ZnEuSi (P6_3/mmc); PBEsol; volume 20.7 Å³/atom [experimental value: volume 23.02 Å³/atom (diffraction)]
Zn4HgCdSe2Te4 (C222), periodic 2/2 multilayer; PBEsol; volume 25.1 Å³/atom
ZnAuPtPd (P4/mmm), periodic 2/2 multilayer; HSE06; volume 15.4 Å³/atom
B2 FeV; LDA; volume 11.1 Å³/atom [experimental value: volume 12.32 Å³/atom (diffraction)]